DFT results

[PET-OMat-S (machine-learned potential)] Ga3AlSb3N [#25] (remark: without LO-TO splitting): top optical phonon = 462 cm⁻¹
[DFT-LDA] orthorhombic nickel germanide, -1% equibiaxial strain in (001): calculated band gap = 0.00 eV
[r²SCAN] ordered Ti0.5Zr0.5Zn [#225]: volume = 16.8 Å³ per atom
[HSE] MgSc2O [R-3m]: volume = 17.2 Å³ per atom
[optB88-vdW] silver metaphosphate (AgPO3) [#12]: volume = 11.2 Å³ per atom [lab value: AgPO3 (P21/c): volume 13.11 Å³/atom (diffraction)]
[r²SCAN] B3 beryllium sulfide, [110] axis strained uniaxially by +1% (remark: without LO-TO splitting): top optical phonon = 556 cm⁻¹
[HISS] Ca10CuAg [#139], +2.4% equibiaxial strain in (110): calculated band gap = 0.00 eV
[HISS] ordered In0.2Ga0.8P [#160], [0001] axis strained uniaxially by -2%: calculated band gap = 2.23 eV
[vdW-DF-C09] Na2TlBiIBr5 [#1] (remark: doubtful: it includes the strain energy of another functional's geometry): energy of mixing from Na2TlBiI6 and Na2TlBiBr6 in the R3 structure = 5.269 meV/atom
[HSE03] MgAgInTe3 [Cm]: lowest optical phonon at the zone centre (negative if imaginary) = 33.26 cm⁻¹
[GGA-PBEsol] Sr3CaGe4 [Cm]: density of states within about 0.4 eV of the Fermi level = 0.423 states/eV per atom, shear modulus (Hill average) = 30.12 GPa, Young's modulus (Hill average) = 73.45 GPa, highest zone-centre vibration of the computed cell = 200.6 cm⁻¹, energy of mixing from SrGe and CaGe in the Cmcm structure = 8.917 meV/atom, Poisson's ratio (Hill average) = 0.219
[HSE12s] CaAuHg3 [I4mm] (remark: without LO-TO splitting): top optical phonon = 134 cm⁻¹